Simulation summary

DFT (r2SCAN) run on Zn3MgO4 (P3m1, no. 156) finished: a = 3.251 Å, unit-cell parameter c = 10.37 Å, density = 4.978 g/cm^3, average nearest-neighbor distance = 1.973 Å, shortest Mg–neighbor distance in the first coordination shell = 1.962 Å, distance from Mg to its farthest first-shell neighbor = 1.977 Å
DFT (r2SCAN) run on NiPt5Fe2 (I4/mmm), -1.2% biaxial strain in the (001) plane finished: a = 5.414 Å, unit-cell parameter c = 7.662 Å, density = 16.94 g/cm^3, average nearest-neighbor distance = 2.707 Å, shortest Ni–neighbor distance in the first coordination shell = 2.707 Å, distance from Ni to its farthest first-shell neighbor = 2.708 Å
DFT (r2SCAN) run on Cr3N2 (R-3m, no. 166) finished: a = 2.651 Å, unit-cell parameter c = 21.49 Å, density = 7.005 g/cm^3, average nearest-neighbor distance = 1.968 Å, shortest N–neighbor distance in the first coordination shell = 1.954 Å, distance from N to its farthest first-shell neighbor = 2.023 Å
DFT-PBEsol run on BaIn4Bi2 (C2/m) finished: a = 11.48 Å, b-axis length = 4.553 Å, unit-cell parameter c = 8.282 Å, density = 8.001 g/cm^3, average nearest-neighbor distance = 3.151 Å, lattice angle β of the conventional cell = 103.3 degrees
DFT (r2SCAN) run on Co2NiAl (P4/mmm), -3% uniaxial strain along [110] finished: a = 3.379 Å, unit-cell parameter c = 3.876 Å, density = 7.640 g/cm^3, average nearest-neighbor distance = 2.352 Å, shortest Al–neighbor distance in the first coordination shell = 2.352 Å, distance from Al to its farthest first-shell neighbor = 2.571 Å
DFT-PBEsol run on Fe2SrBaO6 (Fm-3m, no. 225) finished: a = 7.677 Å, density = 6.351 g/cm^3, average nearest-neighbor distance = 2.078 Å
DFT (r2SCAN) run on NbYSe4 (C2/c, no. 15), +2% isotropic strain within the (010) plane finished: a = 8.323 Å, b-axis length = 13.92 Å, unit-cell parameter c = 6.571 Å, density = 5.403 g/cm^3, average nearest-neighbor distance = 2.600 Å, shortest Nb–neighbor distance in the first coordination shell = 2.451 Å
DFT (r2SCAN) run on LaIrH6 (R-3m), -1.2% biaxial strain in the (11-20) plane finished: a = 4.640 Å, unit-cell parameter c = 11.78 Å, density = 7.581 g/cm^3, average nearest-neighbor distance = 1.765 Å, shortest H–neighbor distance in the first coordination shell = 1.652 Å, distance from H to its farthest first-shell neighbor = 1.652 Å
DFT-PBEsol run on Cu2NiMo (P4mm, no. 99) finished: a = 2.588 Å, unit-cell parameter c = 7.201 Å, density = 9.699 g/cm^3, average nearest-neighbor distance = 2.510 Å
DFT (r2SCAN) run on OsLaNaH6 (F-43m, no. 216) finished: a = 7.328 Å, density = 6.047 g/cm^3, average nearest-neighbor distance = 1.910 Å
DFT (r2SCAN) run on Sr2CuO3 (Immm), -2% biaxial strain in the (010) plane finished: a = 3.440 Å, b-axis length = 3.982 Å, unit-cell parameter c = 12.34 Å, density = 5.637 g/cm^3, average nearest-neighbor distance = 2.100 Å, shortest Cu–neighbor distance in the first coordination shell = 1.904 Å; vs experiment: Sr2CuO3 (Immm): a = 3.503, b = 3.916, c = 12.716 Å (diffraction, on the paper's own axes)
DFT (r2SCAN) run on IrLiSe2 (P-3m1, no. 164) finished: a = 3.807 Å, unit-cell parameter c = 5.770 Å, density = 8.187 g/cm^3, average nearest-neighbor distance = 2.579 Å